Relaxed structures from a DFT study of γ-InSe (R3m) with P on 2% of the Se sites (3.4×10²⁰ cm⁻³); bulk layered crystal, periodic array of neutral dopants, site beside 3 In (in its layer's lower half, along z), at the undoped r2SCAN+rVV10 lattice

They can include metastable forms, forms that only their symmetry keeps from distorting, and reference structures, such as a clean host or a free molecule. Many lattices were held, and may come from another functional.

A doped cell (50 In, 1 P and 49 Se atoms), relaxed in r2SCAN+rVV10 on the undoped crystal's lattice:
100
Lattice="-10.048 -5.8012 8.4174 -10.048 5.8012 -8.4174 0 -11.6024 -8.4174" pbc="T T T"
In -10.046 -5.8 -14.079
Se -12.055 -6.96 -12.798
Se -8.026 -6.954 -12.822
Se -10.036 -3.474 -12.822
P -16.077 -9.282 -9.771
Se -12.038 -9.283 -9.708
Se -8.037 -9.281 -9.702
Se -4.021 -9.281 -9.702
Se -14.058 -5.784 -9.708
Se -10.044 -5.799 -9.71
Se -6.029 -5.798 -9.714
Se -12.056 -2.319 -9.702
Se -8.035 -2.322 -9.714
Se -10.048 1.158 -9.702
In -16.077 -11.479 -8.553
In -17.979 -8.184 -8.553
In -14.174 -8.184 -8.553
In -10.053 -8.119 -8.438
In -6.029 -8.118 -8.442
In -12.058 -4.647 -8.438
In -8.038 -4.641 -8.445
In -10.044 -1.162 -8.442
In -16.077 -11.613 -5.744
In -12.059 -11.602 -5.662
In -18.096 -8.116 -5.744
In -14.058 -8.116 -5.744
In -10.047 -8.122 -5.651
In -6.029 -8.121 -5.653
In -2.01 -8.122 -5.651
In -16.077 -4.643 -5.662
In -12.057 -4.64 -5.651
In -8.041 -4.642 -5.655
In -4.017 -4.642 -5.655
In -10.047 -1.161 -5.653
In -6.029 -1.158 -5.655
In -8.039 2.32 -5.651
In -8.036 -11.602 -5.64
In -4.022 -11.602 -5.64
In -14.065 -1.159 -5.64
In -12.058 2.318 -5.64
Se -16.077 -9.282 -4.469
Se -14.079 -12.755 -4.405
Se -10.051 -12.761 -4.38
Se -6.029 -12.763 -4.362
Se -12.07 -9.275 -4.405
Se -8.035 -9.278 -4.379
Se -4.022 -9.278 -4.379
Se -18.086 -5.815 -4.405
Se -14.067 -5.815 -4.405
Se -10.046 -5.8 -4.381
Se -6.029 -5.799 -4.387
Se -2.011 -5.8 -4.381
Se -16.077 -2.324 -4.38
Se -12.053 -2.32 -4.379
Se -8.037 -2.322 -4.387
Se -4.021 -2.322 -4.387
Se -14.067 1.16 -4.362
Se -10.046 1.156 -4.379
Se -6.029 1.158 -4.381
Se -10.068 -15.084 -1.291
Se -12.061 -11.6 -1.293
Se -8.048 -11.585 -1.291
Se -14.07 -8.123 -1.296
Se -10.049 -8.121 -1.284
Se -6.029 -8.112 -1.283
Se -16.077 -4.645 -1.293
Se -12.057 -4.643 -1.284
Se -8.035 -4.639 -1.276
Se -4.022 -4.639 -1.276
Se -18.097 -1.177 -1.291
Se -14.057 -1.177 -1.291
Se -10.04 -1.165 -1.283
Se -6.029 -1.164 -1.276
Se -2.018 -1.165 -1.283
In -12.052 -13.92 -0.02
In -14.067 -10.442 -0.027
In -10.048 -10.448 -0.02
In -6.029 -10.447 -0.035
In -16.077 -6.962 -0.027
In -12.061 -6.963 -0.025
In -8.041 -6.963 -0.014
In -4.017 -6.963 -0.014
In -18.082 -3.478 -0.02
In -14.072 -3.478 -0.02
In -10.05 -3.482 -0.014
In -6.029 -3.481 -0.002
In -2.007 -3.482 -0.014
In -12.062 0.002 -0.035
In -8.038 0.003 -0.014
In -4.019 0.003 -0.014
In -10.048 -10.441 2.767
In -12.058 -6.962 2.764
In -8.04 -6.96 2.777
In -14.067 -3.481 2.767
In -10.047 -3.483 2.777
In -6.029 -3.481 2.792
Se -10.053 -8.121 4.038
Se -12.059 -4.645 4.038
Se -8.038 -4.641 4.055
In -10.044 -5.799 8.383

A doped cell (50 In, 1 P and 49 Se atoms), relaxed in r2SCAN+rVV10 on the undoped crystal's lattice:
100
Lattice="-10.048 -5.8012 8.4174 -10.048 5.8012 -8.4174 0 -11.6024 -8.4174" pbc="T T T"
In -10.049 -5.802 -14.087
Se -12.052 -6.958 -12.814
Se -8.038 -6.959 -12.817
Se -10.046 -3.482 -12.817
Se -16.078 -9.283 -9.728
Se -12.055 -9.28 -9.715
Se -8.038 -9.282 -9.711
Se -4.022 -9.28 -9.715
Se -14.064 -5.8 -9.715
Se -10.045 -5.8 -9.711
Se -6.031 -5.8 -9.711
Se -12.057 -2.321 -9.711
Se -8.038 -2.323 -9.711
Se -10.047 1.157 -9.715
In -14.07 -8.123 -8.452
In -10.047 -8.122 -8.443
In -6.029 -8.122 -8.443
In -12.057 -4.64 -8.443
In -8.038 -4.641 -8.442
In -10.048 -1.161 -8.443
In -16.076 -11.603 -5.67
In -12.056 -11.603 -5.662
In -4.021 -11.603 -5.662
In -18.086 -8.121 -5.67
In -14.065 -8.12 -5.66
In -10.048 -8.12 -5.653
In -6.029 -8.12 -5.653
In -2.012 -8.12 -5.66
In -16.077 -4.639 -5.662
In -12.056 -4.641 -5.653
In -8.038 -4.641 -5.65
In -4.021 -4.641 -5.653
In -10.047 -1.161 -5.653
In -6.03 -1.161 -5.653
In -12.059 2.319 -5.662
In -8.038 2.318 -5.66
In -8.038 -11.606 -5.646
In -14.07 -1.159 -5.646
Se -14.072 -12.76 -4.396
Se -10.059 -12.746 -4.388
Se -6.018 -12.746 -4.388
Se -16.079 -9.283 -4.4
Se -12.06 -9.278 -4.389
Se -8.038 -9.275 -4.385
Se -4.017 -9.278 -4.389
Se -18.086 -5.807 -4.396
Se -14.065 -5.805 -4.389
Se -10.047 -5.801 -4.382
Se -6.03 -5.801 -4.382
Se -2.012 -5.805 -4.389
Se -16.068 -2.338 -4.388
Se -12.052 -2.324 -4.385
Se -8.038 -2.322 -4.382
Se -4.025 -2.324 -4.385
Se -14.047 1.161 -4.388
Se -10.043 1.16 -4.389
Se -6.033 1.16 -4.389
Se -10.047 -15.084 -1.311
Se -12.061 -11.601 -1.298
Se -8.038 -11.602 -1.303
Se -14.067 -8.122 -1.294
Se -10.036 -8.112 -1.275
Se -6.041 -8.112 -1.275
Se -16.077 -4.644 -1.298
Se -12.043 -4.636 -1.275
Se -4.034 -4.636 -1.275
Se -18.086 -1.159 -1.311
Se -14.066 -1.161 -1.303
Se -10.045 -1.176 -1.275
Se -6.031 -1.176 -1.275
Se -2.01 -1.161 -1.303
Se -8.038 -4.641 -1.207
In -12.055 -13.924 -0.035
In -8.038 -13.923 -0.043
In -14.067 -10.441 -0.026
In -10.047 -10.44 -0.031
In -6.029 -10.44 -0.031
In -16.076 -6.962 -0.026
In -12.055 -6.96 -0.02
In -4.021 -6.96 -0.02
In -18.086 -3.478 -0.035
In -14.065 -3.481 -0.031
In -2.012 -3.481 -0.031
In -16.077 0 -0.043
In -12.056 -0.001 -0.031
In -8.038 -0.003 -0.02
In -4.021 -0.001 -0.031
In -8.038 -6.974 0.064
In -10.059 -3.474 0.064
In -6.017 -3.474 0.064
In -10.048 -10.44 2.756
In -12.055 -6.96 2.771
In -14.065 -3.482 2.756
In -8.038 -6.836 2.873
In -9.94 -3.543 2.873
In -6.137 -3.543 2.873
Se -10.057 -8.139 4.03
Se -12.077 -4.64 4.03
P -8.038 -4.641 4.095
In -10.048 -5.801 8.375
